Computed values

When cubic perovskite KMnF3 (space group Pm-3m) is calculated with MS2 (remark: in its own antiferromagnetic order), the net moment is 0.00 μB/atom.
When rubidium cobalt fluoride (space group Pm-3m) is calculated with B3LYP (remark: in its own antiferromagnetic order), the net moment is 0.00 μB/atom.
When Ba2Cu3O4Cl2 (space group I4/mmm) is calculated with vdW-DF-cx, the net moment is 0.07 μB/atom.
We ran vdW-DF2 on Ir3Ge7-type molybdenum antimonide and found that its net moment is 0.00 μB/atom.
When L12 ThRh3 is calculated with PBE, the net moment is 0.00 μB/atom.
When VPt3 (I4/mmm) is measured, the saturation moment per atom is 0.025 μB (4.2 K, high-field magnetization to 150 kOe). When TiAl3-type VPt3 is calculated with LAK (remark: in its own antiferromagnetic order), the net moment is 0.00 μB/atom.
We ran r2SCAN+D3 on B2 ruthenium aluminide (space group Pm-3m) and found that its net moment is 0.00 μB/atom.
When CdI2-type manganese(II) iodide is calculated with optB88-vdW (remark: in its own antiferromagnetic order), the net moment is 0.00 μB/atom.
When Cr5Ge3 (space group I4/mcm) is calculated with r2SCAN0 (remark: in its own antiferromagnetic order), the net moment is 0.00 μB/atom.
When mullite-type Bi2Fe4O9 is calculated with LDA (remark: in its own antiferromagnetic order), the net moment is 0.00 μB/atom.
When 1T-nickel ditelluride (space group P-3m1) is calculated with rVV10, the net moment is 0.00 μB/atom.
We ran PBE+D3 on EuIr2Si2 (space group I4/mmm) (remark: in its own antiferromagnetic order) and found that its net moment is 0.00 μB/atom.